Calculated properties

Calculations on gamma-Y2Si2O7 with an estimate of Ce³⁺'s light (r2SCAN+U ΔSCF and a learned potential's force constants) yield an estimated Ce³⁺ Stokes shift of 0.34 eV and an est. emission FWHM per band (Ce³⁺ doublet, 300 K) of 239 meV. With an estimate of Ce³⁺'s light (PBEsol ΔSCF and a learned potential's force constants), we obtain for Sr2LaAlO5 (space group No. 14) an estimated Ce³⁺ Stokes shift of 0.22 eV and an est. emission FWHM per band (Ce³⁺ doublet, 300 K) of 195 meV. With an estimate of Ce³⁺'s light (r2SCAN+U ΔSCF and a learned potential's force constants), we obtain for Lu2OF4 (space group No. 84) (remark: in a strongly distorted host) an estimated Ce³⁺ Stokes shift of 0.23 eV and an est. emission FWHM per band (Ce³⁺ doublet, 300 K) of 193 meV. With an estimate of Ce³⁺'s light (r2SCAN+U ΔSCF and a learned potential's force constants), we obtain for Ba2LuH3O2 (space group Cccm) an estimated Ce³⁺ Stokes shift of 0.33 eV and an est. emission FWHM per band (Ce³⁺ doublet, 300 K) of 285 meV. With an estimate of Ce³⁺'s light (PBEsol ΔSCF and a learned potential's force constants), we obtain for LiBaMgSiN3 (space group C2/m) an estimated Ce³⁺ Stokes shift of 0.20 eV and an est. emission FWHM per band (Ce³⁺ doublet, 300 K) of 179 meV. With an estimate of Ce³⁺'s light (r2SCAN+U ΔSCF and a learned potential's force constants), we obtain for CaAl2O4 (space group P63) an estimated Ce³⁺ Stokes shift of 0.17 eV and an est. emission FWHM per band (Ce³⁺ doublet, 300 K) of 170 meV. With an estimate of Ce³⁺'s light (PBEsol ΔSCF and a learned potential's force constants), we obtain for LiSrAlN2 (space group No. 14) an estimated Ce³⁺ Stokes shift of 0.22 eV and an est. emission FWHM per band (Ce³⁺ doublet, 300 K) of 200 meV. Calculations on Li3SrCaPN4 (space group No. 4) with an estimate of Ce³⁺'s light (r2SCAN+U ΔSCF and a learned potential's force constants) yield an estimated Ce³⁺ Stokes shift of 0.48 eV and an est. emission FWHM per band (Ce³⁺ doublet, 300 K) of 290 meV. With an estimate of Ce³⁺'s light (r2SCAN+U ΔSCF and a learned potential's force constants), we obtain for NaLi2SrCaPN4 (space group P21) an estimated Ce³⁺ Stokes shift of 0.39 eV and an est. emission FWHM per band (Ce³⁺ doublet, 300 K) of 260 meV. Calculations on Rb2GdScO4 (space group Pbcm) with an estimate of Ce³⁺'s light (PBEsol ΔSCF and a learned potential's force constants) yield an estimated Ce³⁺ Stokes shift of 0.23 eV and an est. emission FWHM per band (Ce³⁺ doublet, 300 K) of 211 meV. With an estimate of Ce³⁺'s light (r2SCAN+U ΔSCF and a learned potential's force constants), we obtain for Rb3GdMgHfO6 (space group No. 5) an estimated Ce³⁺ Stokes shift of 0.32 eV and an est. emission FWHM per band (Ce³⁺ doublet, 300 K) of 245 meV. Calculations on Ca3Al3NbSi2O14 (space group No. 150) with an estimate of Ce³⁺'s light (r2SCAN+U ΔSCF and a learned potential's force constants) yield an estimated Ce³⁺ Stokes shift of 0.39 eV and an est. emission FWHM per band (Ce³⁺ doublet, 300 K) of 257 meV.